Simulation summary

formula, symmetry, theory, K0 [GPa], lab value
rhombohedral Pa2CCl2, R-3m, r²SCAN+D4, 40, -
monoclinic VMo7Br16Cl8, Cm, r²SCAN+U+rVV10, 14, -
orthorhombic IrCuGa2, Cmme, r2SCAN meta-GGA, 187, -
tetradymite-type Sb2Te2Se, R-3m, r²SCAN+rVV10, 31, "bulk modulus = 44 GPa (powder, high-pressure X-ray diffraction)"
GdThTe6, Amm2, r²SCAN+rVV10, 45, -
rhombohedral Ti8O13, R-3, r²SCAN+U+rVV10, 164, -
trigonal SrAlSiH, P3m1, r2SCAN meta-GGA, 56, -
rhombohedral MnTa4C2S4, R-3m, r²SCAN+rVV10, 96, -
orthorhombic molybdenum monoboride, -, r2SCAN meta-GGA, 324, "MoB (I41/amd): bulk modulus = 311 GPa (powder, angle-dispersive X-ray diffraction in a diamond anvil cell)"
rhombohedral Ag2SeCl6, R-3, r²SCAN+D4, 18, -
CeGeSi, I41md, r2SCAN meta-GGA, 68, -
monoclinic Sr3MgGe2O8, C2/c, r2SCAN meta-GGA, 97, -
trigonal TmAgTe2, P-3m1, r²SCAN+rVV10, 57, -
orthorhombic ScAsTe, Pnma, r²SCAN+rVV10, 77, -
La2Pd2Al, C2/c, r2SCAN meta-GGA, 80, -
cubic CaHg3Sn, Pm-3m, r2SCAN meta-GGA, 44, -
tetragonal ordered Mg0.5Hg0.5SnP2, I-4, r²SCAN+rVV10, 67, -
orthorhombic SrGa2Te4, Cccm, r2SCAN meta-GGA, 26, -
hexagonal Zr3GaC2, P63/mmc, DFT (PBEsol), 156, -
tetragonal Mg4ReIn8Sn3As16, I-4m2, r²SCAN+rVV10, 59, -
monoclinic Ta2NiGe, P21/m, r2SCAN meta-GGA, 219, -
orthorhombic Sm3Cu4Ge4, Immm, r2SCAN meta-GGA, 103, -
trigonal RbK2ScV2O8, P-3m1, r2SCAN meta-GGA, 58, -
Ta2Ge, Pnma, r2SCAN meta-GGA, 210, -